Computed values

Sn$_{9}$Ge$_{3}$Si$_{8}$ (C2) was studied in PET-OMat-S (machine-learned potential), where its volume equals 27.6 Å³ per atom.
Within GGA-PBEsol, Zn$_{4}$Cd$_{2}$Mg$_{2}$Te$_{3}$Se$_{5}$ (Pm) is found to have a volume of 27.0 Å³ per atom.
Within r²SCAN, In$_{2}$AlPdPt$_{2}$Zr$_{3}$ (Amm2) is found to have a volume of 18.9 Å³ per atom.
Ra2AuO3 (Immm) was studied in GGA-PBEsol, where its volume equals 19.3 Å³ per atom.
GaNi$_{6}$Fe (P4/mmm) was studied in GGA-PBEsol, where its volume equals 10.8 Å³ per atom.
In the lab, TaGdO4 (P2/c) shows a volume of 12.61 Å³/atom (diffraction). Within GGA-PBEsol, M-type TaGdO$_{4}$ (C2/c) is found to have a volume of 12.4 Å³ per atom.
Experimentally, Lu2Si2O7 (C2/m) has a volume of 12.51 Å³/atom (293 K, diffraction). Within SevenNet-l3i5 (machine-learned potential), Lu2Si2O7 (P21/c) is found to have a volume of 12.6 Å³ per atom.
When AgAl (R-3m) is measured, the volume is 17.18 Å³/atom (diffraction). AgAl (Pm-3m) was studied in GGA-PBEsol, where its volume equals 16.2 Å³ per atom.
Within GGA-PBEsol, AlCoAg$_{2}$S$_{4}$ (C2) is found to have a volume of 19.8 Å³ per atom.
Within GGA-PBEsol, Li$_{2}$KF$_{3}$ (I4/mmm) is found to have a volume of 11.5 Å³ per atom.
Within GGA-PBEsol, SbAgSe$_{2}$ (R$\bar{3}$m) is found to have a volume of 22.8 Å³ per atom.
Within PET-OMAD-S (machine-learned potential), SnHgAg$_{2}$Se$_{2}$Te$_{2}$ (Fmm2) is found to have a volume of 30.1 Å³ per atom.
Ta5VCo10 (Immm) was studied in PET-OMat-S (machine-learned potential), where its volume equals 12.9 Å³ per atom.
Ba6Al3InO12 (Amm2) was studied in MACE-MPA-0 (machine-learned potential), where its volume equals 16.0 Å³ per atom.
AlInSe$_{3}$ (R3m) was studied in r2SCAN+D3(BJ), where its volume equals 25.3 Å³ per atom.
Within SCAN+rVV10, AlMgSbTe (Cm) is found to have a volume of 31.2 Å³ per atom.
Mo$_{13}$Ta$_{3}$ (Pm$\bar{3}$m) was studied in r2SCAN+D3(BJ)-ATM, where its volume equals 15.9 Å³ per atom.
Within PET-MAD-S 1.6+D3(BJ) (machine-learned potential), CdCu$_{2}$GeSe$_{2}$Te$_{2}$ (P1) is found to have a volume of 25.3 Å³ per atom.
Within r²SCAN, YGaCu2O4 (Imm2) is found to have a volume of 13.2 Å³ per atom.
Within MACE-MPA-0 (machine-learned potential), InAl$_{3}$AsSb$_{3}$ (Cm) is found to have a volume of 29.5 Å³ per atom.
Within rVV10, NbW4S5Se5 (Cm) is found to have a volume of 20.2 Å³ per atom.
Within HSE06, CuNi$_{3}$Pt$_{2}$ (P4/mmm) (remark: doubtful) is found to have a volume of 13.0 Å³ per atom.
Within SevenNet-0 (machine-learned potential), Cd$_{8}$S$_{5}$SeTe$_{2}$ (Pmm2) is found to have a volume of 29.0 Å³ per atom.
Au$_{2}$Zr (I4/mmm) was studied in r²SCAN, where its volume equals 18.8 Å³ per atom.
Cu$_{3}$PtCo$_{3}$ (R3m) was studied in GGA-PBEsol, where its volume equals 11.7 Å³ per atom.
Ag$_{3}$NaRa$_{2}$Si$_{2}$S$_{8}$ (P2) was studied in PET-MAD-S 1.6 (machine-learned potential), where its volume equals 24.6 Å³ per atom.
WSe$_{3}$O$_{12}$ (R$\bar{3}$) was studied in r²SCAN, where its volume equals 10.2 Å³ per atom.
Within PET-OMat-S (machine-learned potential), Pb$_{3}$S$_{2}$Se (Immm) is found to have a volume of 28.1 Å³ per atom.
Within SevenNet-0 (machine-learned potential), CdSn$_{2}$PbTe$_{4}$ (Pmmm) is found to have a volume of 32.5 Å³ per atom.
Within r2SCAN+D3(BJ), WNb$_{2}$S$_{4}$Se$_{2}$ (Cm) is found to have a volume of 19.7 Å³ per atom.
AlNiPt$_{2}$Co$_{2}$ (P4mm) was studied in r²SCAN, where its volume equals 12.7 Å³ per atom.
Within GGA-PBEsol, Al$_{5}$AuPtSr (Imm2) is found to have a volume of 19.0 Å³ per atom.